At the r2SCAN level, AlTi₄C₂ (Cmcm, #63) shows a volume per atom of 13.2 Å3/atom.
According to PBEsol, PbZr2O2 (I4/mmm) has a volume per atom of 15.9 Å3/atom.
At the PBEsol level, Ru3Ge (P4/mmm) shows a volume per atom of 13.4 Å3/atom.
According to r2SCAN, Pd₃Co₄ (R-3m, #166) has a volume per atom of 12.7 Å3/atom.
According to r2SCAN, GaRh₂Y₂ (Immm, #71) has a volume per atom of 19.9 Å3/atom.
According to r2SCAN, SrTa₂O₁₁P₂ (R-3m, #166) has a volume per atom of 13.9 Å3/atom.
At the r²SCAN+rVV10 level, CdCu₂SiSe₂S₂ (C2, #5) shows a volume per atom of 20.4 Å3/atom.
According to r²SCAN+U, ilmenite-type MnMgO₃ has a volume per atom of 9.7 Å3/atom.
According to r2SCAN, AuRhNb₆ (Pm-3, #200) has a volume per atom of 17.4 Å3/atom.
According to r2SCAN, AgBa₂Te₄ (P-4m2, #115) has a volume per atom of 34.8 Å3/atom.
At the r2SCAN level, PtZrSc (Pnma, #62) shows a volume per atom of 20.4 Å3/atom.
According to r2SCAN, WTa₃Lu₁₂O₂₈ (P1, #1) has a volume per atom of 12.7 Å3/atom.
At the r²SCAN+rVV10 level, Bi₄GeS₇ (P-3m1, #164) shows a volume per atom of 25.1 Å3/atom.
At the r²SCAN+D4 level, Ge4Te3Se (P-1) shows a volume per atom of 27.6 Å3/atom.
According to r2SCAN, Ni₇CoSi₈ (P-1, #2) has a volume per atom of 11.8 Å3/atom.
According to r2SCAN, YIrO4 (P21/c) has a volume per atom of 12.6 Å3/atom.
According to r2SCAN, DyCu4Al (P3m1) has a volume per atom of 15.1 Å3/atom.
According to r2SCAN, Ni5Si3 (P63/mcm) has a volume per atom of 11.1 Å3/atom.
According to r²SCANh, Ag₂₄Sb₇SiS₃₂ (Cm, #8) has a volume per atom of 23.9 Å3/atom.
At the r²SCAN+rVV10 level, Al₂Ba₂Li₁₅ (R-3m, #166) shows a volume per atom of 23.9 Å3/atom.
At the r2SCAN level, BaCoN (Pnma) shows a volume per atom of 20.7 Å3/atom.
According to r2SCAN, Ga₂Au₂Sb (P-3m1, #164) has a volume per atom of 20.8 Å3/atom.
At the r2SCAN level, foordite (Nb₂SnO₆) shows a volume per atom of 13.0 Å3/atom. In experiments on Nb2SnO6 (C2/c), the volume is 12.87 Å³/atom (diffraction).
According to PBEsol, Zr₂Hf₃N₄ (C2/m, #12) has a volume per atom of 12.8 Å3/atom.
At the r²SCAN+U level, Cu16In7ZrO32 (C2) shows a volume per atom of 10.3 Å3/atom.
At the r2SCAN level, Ni₉Zn₂O₁₃ (C2/m, #12) shows a volume per atom of 9.1 Å3/atom.
At the HSE06 level, wurtzstannite HgCu₂GeS₄ shows a volume per atom of 20.2 Å3/atom. As measured, HgCu2GeS4 (I-42m) has a volume of 19.84 Å³/atom (diffraction).
According to r²SCAN+rVV10, ordered Hg₀.₂Cd₀.₈Te (I-4, #82) has a volume per atom of 34.6 Å3/atom.
According to r2SCAN, CoTa₂Si₂ (C2/m, #12) has a volume per atom of 13.9 Å3/atom.
According to r²SCAN+rVV10, ZnNiSr₂ (R3m, #160) has a volume per atom of 30.7 Å3/atom.
According to HSE06, Ti₇ScLa₂₄O₄₈ (Cm, #8) has a volume per atom of 16.1 Å3/atom.
According to r²SCAN+rVV10, SnGe3Te4 (R3m) has a volume per atom of 28.8 Å3/atom.